First-principles data

* Rb3Ag3Sb2 (space group R-3m, #166): r2SCAN+rVV10 magnetic moment 0.00 μB per atom
* YScPd (space group Pnma): PBEsol magnetic moment 0.00 μB per atom
* SrCuF4 (space group I4/mcm, #140): PBEsol magnetic moment 0.00 μB per atom
* Ni(NH3)2Cl2 (space group Cm, #8): r2SCAN+rVV10 magnetic moment 0.00 μB per atom
* NaF3 (space group R-3m, #166): r2SCAN magnetic moment 0.00 μB per atom
* beta-NiC2O4: r2SCAN+U magnetic moment 0.00 μB per atom
* perovskite YTiO3 (space group Pnma, #62): r2SCAN+U+rVV10 magnetic moment 0.20 μB per atom; vs experiment: saturation moment per atom = 0.16 μB (orthorhombic GdFeO3-type perovskite, single crystal, magnetometry)
* PbPt2I6 (space group I4/mcm, #140): r2SCAN+rVV10 magnetic moment 0.00 μB per atom
* Suzuki phase Na6MnCl8: PBE magnetic moment 0.00 μB per atom
* CsPbBr3 (space group R-3): HSEsol magnetic moment 0.00 μB per atom
* Nb6OsPt (space group Pm-3): r2SCAN magnetic moment 0.00 μB per atom
* ullmannite-type IrSbSe (space group P213): PBE magnetic moment 0.00 μB per atom
* Cs2NiFeO4 (space group P-1, #2): r2SCAN+U magnetic moment 0.00 μB per atom
* NiTeO3·H2O (space group Pmn21, #31): r2SCAN+U magnetic moment 0.00 μB per atom
* AsSeI (space group P3m1, #156): r2SCAN+rVV10 magnetic moment 0.00 μB per atom
* NaAlGeO4 (space group Pmc21, #26): r2SCAN magnetic moment 0.00 μB per atom
* Li7CuO5(O2)3 (space group Cm, #8): PBE magnetic moment 0.05 μB per atom
* Li4CdWN4 (space group I-42m): r2SCAN+rVV10 magnetic moment 0.00 μB per atom
* KPt2B2 (space group I4/mmm, #139): r2SCAN magnetic moment 0.00 μB per atom
* Li2CoInO4 (space group P2/c, #13): r2SCAN+U magnetic moment 0.00 μB per atom
* CaBeB (space group P63/mmc, #194): r2SCAN magnetic moment 0.00 μB per atom
* ordered K0.5Na0.5AuO2 (space group P2/m, #10): r2SCAN+rVV10 magnetic moment 0.00 μB per atom
* TlF (space group P213, #198): PBE magnetic moment 0.00 μB per atom
* BaMoN2 (space group P4/nmm, #129): r2SCAN magnetic moment 0.33 μB per atom